Calculated properties

zinc blende boron nitride, -3% (110) biaxial strain, out-of-plane dimension fixed by GW (G₀W₀@PBE) => theoretical direct gap E$_g$,dir 10.95 eV [measured: BN (hexagonal layered, P63/mmc): smallest direct gap = 6.36 eV (film, 300 K, photocurrent excitation spectroscopy)]
NbGa3 (space group I4/mmm), -1.5% biaxial strain in the (001) plane by DFT (PBEsol) => a-axis length 3.717 Å, c-axis lattice parameter 8.732 Å, calculated density 8.317 g/cc, mean distance to the closest neighbouring atom 2.628 Å, minimum first-shell distance around Nb 2.628 Å, longest Nb–X distance (X = first-shell neighbor) 2.867 Å [measured: unstrained NbGa3 (I4/mmm): a = 3.79, c = 8.74 Å (diffraction)]
2H-CuInO2 (space group P63/mmc) by DFT (PBEsol) => volume 14 Å³/atom [measured: CuInO2 (R-3m): volume = 13.60 Å³/atom (diffraction)]
nickeline (nickel monoarsenide) (space group P6$_3$/mmc, hexagonal), uniaxial strain ∥ [0001]: +1.5%, transverse dimensions constant by DFT (PBEsol) => ρ$_{0λ}$ within the basal plane 8.412 10⁻¹⁶ Ω m², ρλ product along [001] 7.904 10⁻¹⁶ Ω m², ΔE vs. the undeformed cell 2.352 meV atom⁻¹, longitudinal stress in uniaxial tension (+) or compression (−) 3.481 GPa